compound & symmetry & case & method & remark & result & expt. \\
\hline
YPt2B2C & I4/mmm & - & MS0 & - & density of states within about 0.4 eV of the Fermi energy 0.289 states/eV per atom & - \\
monoclinic W3Si5C8 & Cm, No. 8 & neutral silicon-on-carbon antisite defect (site 4 of 8), 32-atom host supercell & r²SCAN+SOC & - & density of states within about 0.4 eV of the Fermi energy 0.199 states/eV per atom & - \\
triclinic TiGa & P-1, No. 2 & - & BEEF-vdW & - & density of states within about 0.4 eV of the Fermi energy 0.808 states/eV per atom & - \\
cubic perovskite BaFeO3 & - & cesium incorporated on the barium sublattice, site fraction 1/8 & BEEF-vdW & doubtful & density of states within about 0.4 eV of the Fermi energy 0.301 states/eV per atom; spin polarisation near the Fermi level -22.57 % & - \\
Ni5Pt3Si4 & I-42m & - & HSEsol & - & density of states within about 0.4 eV of the Fermi energy 0.270 states/eV per atom; mixing enthalpy with respect to I4/mmm Pt2Si and I4/mmm Ni2Si -29.35 meV atom⁻¹ & - \\
monoclinic Ag5Cu4 & C2/m, No. 12 & - & DFT-LDA & - & density of states within about 0.4 eV of the Fermi energy 0.292 states/eV per atom & - \\
tetragonal ZrTiAs & I4/mmm, No. 139 & - & LDA (VWN) & - & density of states within about 0.4 eV of the Fermi energy 0.631 states/eV per atom & - \\
fluorite-type AuIn2 & - & titanium incorporated on the indium sublattice, x_Ti = 25% & AM05 & - & density of states within about 0.4 eV of the Fermi energy 0.508 states/eV per atom & - \\
hexagonal MnNiP & P-62m, No. 189 & - & DFT (PBEsol) & - & density of states within about 0.4 eV of the Fermi energy 0.647 states/eV per atom; spin polarisation near the Fermi level -47.92 %; maximum atom-resolved spin moment 2.139 Bohr magnetons & - \\
hexagonal MoIr3 & P6_3/mmc, No. 194 & antimony incorporated on the molybdenum sublattice, site fraction 1/6 & DFT (PBEsol) & - & density of states within about 0.4 eV of the Fermi energy 0.589 states/eV per atom & - \\
cubic TiC & - & niobium incorporated on the titanium sublattice, site fraction 1/27 & HSEsol & - & density of states within about 0.4 eV of the Fermi energy 0.106 states/eV per atom & - \\
orthorhombic Pd2Al & Pnma, No. 62 & - & WC & - & density of states within about 0.4 eV of the Fermi energy 0.365 states/eV per atom & - \\
trigonal ZrTa3W8 & P3m1, No. 156 & - & r²SCAN+SOC & - & density of states within about 0.4 eV of the Fermi energy 0.652 states/eV per atom & - \\
rock-salt CrN & Fm-3m, No. 225 & - & HISS & not the ground state & density of states within about 0.4 eV of the Fermi energy 0.002 states/eV per atom; maximum atom-resolved spin moment 2.678 Bohr magnetons & ordered moment = 2.4 μB (for Cr, in the orthorhombic phase below the Néel point, by neutron diffraction) \\
tetragonal LaAu2Ge2 & I4/mmm, No. 139 & nickel incorporated on the gold sublattice, site fraction 1/10 & r²SCAN+rVV10 & - & density of states within about 0.4 eV of the Fermi energy 0.303 states/eV per atom & - \\
orthorhombic AgCuIn4 & Cccm, No. 66 & neutral indium vacancy (site 1 of 2), 36-atom host supercell & HSE06 hybrid DFT & doubtful & density of states within about 0.4 eV of the Fermi energy 0.312 states/eV per atom & - \\
tetragonal V2Pd9Bi & P4/mmm, No. 123 & - & AM05 & - & density of states within about 0.4 eV of the Fermi energy 0.938 states/eV per atom; spin polarisation near the Fermi level 58.58 %; maximum atom-resolved spin moment 1.337 Bohr magnetons & - \\
rhombohedral ordered Sn0.125Ge0.75Si0.125 & R3m, No. 160 & aluminum incorporated on the germanium sublattice (site 1 of 6), site fraction 1/24 & HSE06 hybrid DFT & - & density of states within about 0.4 eV of the Fermi energy 0.111 states/eV per atom & - \\
Ti5WRu4 & P4/mmm & neutral W vacancy, 40-atom cell & r2SCAN meta-GGA & - & density of states within about 0.4 eV of the Fermi energy 0.454 states/eV per atom & - \\
trigonal ordered PdSe1.5S0.5 & P-3m1, No. 164 & - & rVV10 & - & density of states within about 0.4 eV of the Fermi energy 0.419 states/eV per atom; mixing enthalpy with respect to P-3m1 PdSe2 and P-3m1 PdS2 1.917 meV atom⁻¹ & - \\
tetragonal Mg3ZrPd4 & P4/mmm, No. 123 & neutral magnesium vacancy (8-fold site), 32-atom host supercell & DFT (PBEsol) & - & density of states within about 0.4 eV of the Fermi energy 0.493 states/eV per atom & - \\
Mg4Au3Cu & R-3m & neutral Cu vacancy, 32-atom cell & DFT (PBEsol) & - & density of states within about 0.4 eV of the Fermi energy 0.284 states/eV per atom & - \\
tetragonal Ca2ScAg3 & P4/mmm, No. 123 & indium incorporated on the silver sublattice (14-fold site), site fraction 1/12 & DFT-LDA & - & density of states within about 0.4 eV of the Fermi energy 0.756 states/eV per atom & - \\
rhombohedral Hf3NbCo8 & R3m, No. 160 & - & DFT (PBEsol) & - & density of states within about 0.4 eV of the Fermi energy 1.312 states/eV per atom; spin polarisation near the Fermi level -10.47 %; maximum atom-resolved spin moment 0.304 Bohr magnetons & - \\
tetragonal Sr2Rh3PtGa4 & P-4m2, No. 115 & neutral rhodium vacancy (5-fold site), 30-atom host supercell & HSE06 hybrid DFT & - & density of states within about 0.4 eV of the Fermi energy 0.344 states/eV per atom & - \\
rhombohedral La3CoBi & R-3m, No. 166 & - & DFT (PBEsol) & - & density of states within about 0.4 eV of the Fermi energy 0.896 states/eV per atom & - \\
HfZr2TaN4 & P-6m2 & - & HSEsol & - & density of states within about 0.4 eV of the Fermi energy 0.267 states/eV per atom & - \\
orthorhombic La2RhPtZn4 & Amm2, No. 38 & neutral lanthanum vacancy (17-fold site), 32-atom host supercell & DFT (PBEsol) & doubtful: it relaxed to a cell whose proportions differ from the given one's by over 8% & density of states within about 0.4 eV of the Fermi energy 0.531 states/eV per atom & - \\
ScPdGa5 & P4/mmm & - & DFT (PBEsol) & - & density of states within about 0.4 eV of the Fermi energy 0.340 states/eV per atom & - \\
monoclinic In10N2As5PSb2 & Pm, No. 6 & - & r2SCAN meta-GGA & - & density of states within about 0.4 eV of the Fermi energy 0.083 states/eV per atom & - \\
monoclinic TaW3Mo3N7 & Cm, No. 8 & neutral tungsten vacancy (site 1 of 3), 42-atom host supercell & HSE06 hybrid DFT & - & density of states within about 0.4 eV of the Fermi energy 0.309 states/eV per atom & - \\
hexagonal BaGa & P6_3/mmc, No. 194 & neutral gallium self-interstitial, 24-atom host supercell & r2SCAN meta-GGA & doubtful & density of states within about 0.4 eV of the Fermi energy 0.721 states/eV per atom & - \\